As measured, CsClO4 (F-43m) has a volume of 21.01 Å³/atom (diffraction). With r²SCAN, we obtain for cesium perchlorate (No. 216) a volume of 24 Å³ per atom.
With r²SCAN, we obtain for Cu2HgS2 (P21/c) a volume of 18 Å³ per atom.
Calculations on K2NiVF6 (No. 225) with r²SCAN yield a volume of 13 Å³ per atom.
Calculations on magnesium hexafluorozirconate (No. 132) with r²SCAN yield a volume of 11 Å³ per atom.
In experiments on TiO2 (P42/mnm), the volume is 10.38 Å³/atom (diffraction). Calculations on titanium dioxide (No. 60) with r²SCAN yield a volume of 10 Å³ per atom.
In experiments on BaMg2Pb2 (P4/nmm), the volume is 30.27 Å³/atom (diffraction). Calculations on BaMg2Pb2 (P4/nmm) with GGA-PBE yield a volume of 31 Å³ per atom.
Calculations on Rb2Fe(SO4)F2 (No. 4) with r2SCAN+U yield a volume of 18 Å³ per atom.
Calculations on Ag2TiBr6 (R3) with r2SCAN+rVV10 yield a volume of 27 Å³ per atom.
Experimentally, (C12H8Cl)Cl (P-1) has a volume of 10.75 Å³/atom (125 K, diffraction). Calculations on (C12H8Cl)Cl (No. 2) with r2SCAN+D4 yield a volume of 11 Å³ per atom.
Calculations on CsPtSn (F-43m) with r²SCAN yield a volume of 40 Å³ per atom.
Calculations on ReTcB4 (Pmmn) with r²SCAN yield a volume of 9 Å³ per atom.
Calculations on YHf2Os3 (No. 123) with r²SCAN yield a volume of 18 Å³ per atom.
Calculations on LaGdAsTe (No. 11) with GGA-PBE yield a volume of 30 Å³ per atom.
Experiment gives LiReO4 (P-1) a volume of 14.47 Å³/atom (diffraction). With r²SCAN, we obtain for lithium perrhenate (No. 216) a volume of 25 Å³ per atom.
Calculations on MgAu2O4 (No. 141) with r²SCAN yield a volume of 14 Å³ per atom.
Calculations on Zr2I3Br (No. 11) with r2SCAN+rVV10 yield a volume of 31 Å³ per atom.
When Rb2PbCl6 (Fm-3m) is measured, the volume is 29.43 Å³/atom (diffraction). With r2SCAN+rVV10, we obtain for rubidium hexachloroplumbate (No. 225) a volume of 29 Å³ per atom.
With r²SCAN, we obtain for CoBeB (Pnma) a volume of 8 Å³ per atom.
With r²SCAN, we obtain for RbKYNbO5 (No. 129) a volume of 16 Å³ per atom.
Calculations on ZrMoAl (Cmcm) with r²SCAN yield a volume of 18 Å³ per atom.
In experiments on BiFeO3 (R3c), the volume is 12.48 Å³/atom (diffraction). With r²SCAN, we obtain for BiFeO3 (P2/c) a volume of 16 Å³ per atom.
Calculations on CsTl2I4 (I4/mmm) with r2SCAN+rVV10 yield a volume of 46 Å³ per atom.
Calculations on LiBaScP2 (No. 119) with HSEsol yield a volume of 23 Å³ per atom.
Calculations on Si2Br5 (No. 2) with r2SCAN+D4 yield a volume of 35 Å³ per atom.
With r²SCAN, we obtain for CsRbAu2 (No. 38) a volume of 38 Å³ per atom.
Calculations on Ca2PuF7 (No. 71) with r²SCAN yield a volume of 13 Å³ per atom.
Calculations on CuBS (R3m) with GGA-PBE yield a volume of 13 Å³ per atom.
With r2SCAN+rVV10, we obtain for VO2F (P212121) a volume of 12 Å³ per atom.
Calculations on Rb2PtAu2 (Cmcm) with r²SCAN yield a volume of 28 Å³ per atom.
With r2SCAN+rVV10, we obtain for PbSn3O8 (No. 14) a volume of 12 Å³ per atom.
With r2SCAN+U, we obtain for K2NiF4-type potassium tetrafluorocobaltate(II) a volume of 15 Å³ per atom.
With r2SCAN+rVV10, we obtain for ZrRuCl8 (No. 2) a volume of 26 Å³ per atom.